First-principles data

We ran DFT-r2SCAN on rock-salt YS (Fm-3m) (+2% uniaxial strain along [110]) and found that its V/N is 21 Å3/atom. When unstrained YS (Fm-3m) is measured, the volume is 20.65 Å³/atom (diffraction).
When zinc-blende AlAs (-3% uniaxial strain along [111], other dimensions held) is calculated with TASK, the m_e* is 0.30 m_e. Measurements on unstrained AlAs (zinc blende, F-43m) find an electron mass of 0.71 m_e (density-of-states).
When zinc-blende CdTe (+0.5% biaxial strain in the (001) plane) is calculated with DFT-PBEsol, the m_e* is 0.05 m_e. Experimentally, unstrained CdTe (zincblende, F-43m) has an electron mass of 0.096 m_e (298 K).
When ZB InP (at 6 GPa) is calculated with DFT-PBEsol, the m_e* is 0.07 m_e. In the lab, InP (zincblende, F-43m) at ambient pressure shows an electron mass of 0.077 m_e (300 K).